We ran DFT-r2SCAN on BaGeMg (No. 194) and found that its volume is 30.9 A^3/atom. In the lab, BaGeMg (P4/nmm) shows a volume of 28.42 Å³/atom (diffraction).